| Compound | Symmetry | Case | observed | Method | Result |
|---|---|---|---|---|---|
| ordered Ta2.5Nb2.5Ge3 | Cm | - | - | PET-OMat-S (machine-learned potential) | arithmetic mean of the Voigt and Reuss shear moduli 109.1 GPa; Young's modulus E in the Hill approximation 274.0 GPa; Poisson's ratio ν_H in the Hill approximation 0.256; polycrystalline longitudinal sound velocity 5.481 km s⁻¹; v_t (polycrystal) 3.140 km s⁻¹; elastic-constant Debye temperature T_D 404.5 K |
| molybdenum rhenium sulfide MoReS6 | P4/m | external pressure of 6 GPa | - | RPBE+SOC | density of states within about 0.2 eV of the Fermi energy 0.339 states/eV per atom |
| ordered Cd0.25Mg0.75S0.75Te0.25 | P3m1 | under biaxial strain of -1% in the (0001) plane | - | DFT (LDA) | effective mass of electrons 0.18 m0 |
| W6PtCo intermetallic | Pm-3 | - | - | DFT-PBEsol | density of states within about 0.2 eV of the Fermi energy 1.063 states/eV per atom; spin polarization near E_F -15.77 % |
| ordered Hf0.375Ti0.625Si | Pm | - | - | DFT-PBE | E_f -0.77 eV atom⁻¹ |
| GeTe | - | ultrathin sheet | - | PW91+SOC | calculated band-gap energy 0.86 eV |
| copper bismuth sulfide CuBiS2 | R-3m | - | CuBiS2 (Pnma): band gap 1.65 eV (approximate value) | TPSS | calculated minimum direct energy gap 0.899 eV |
| platinum molybdenum telluride PtMoTe4 | P-6m2 | under biaxial strain of +2% in the (0001) plane | - | rev-vdW-DF2 | density of states within about 0.2 eV of the Fermi energy 0.545 states/eV per atom; direction-averaged in-plane stress σ_ip (positive for tension) 1.748 GPa |
| tungsten molybdenum silicide WMo2Si6 | C222 | under uniaxial strain of -4.5% in the [010] direction | - | DFT-PBEsol | longest Mo bond length in the first coordination shell 2.645 Å; mean transverse strain ε_trans 0.868 % |
| ordered Mg0.5Zn0.5O | Pmn21 | - | - | DFT-PBE | static relative permittivity 7.8 |
| manganese gallium nitride Mn3GaN | Pm-3m | - | volume 11.85 Å³/atom (diffraction) | DFT-PBEsol | mean atomic volume 10.3 Å³ per atom |
| titanium hafnium molybdenum carbide Ti2HfMoC4 | P2/m | - | - | DFT-PBE | E_f -0.70 eV atom⁻¹ |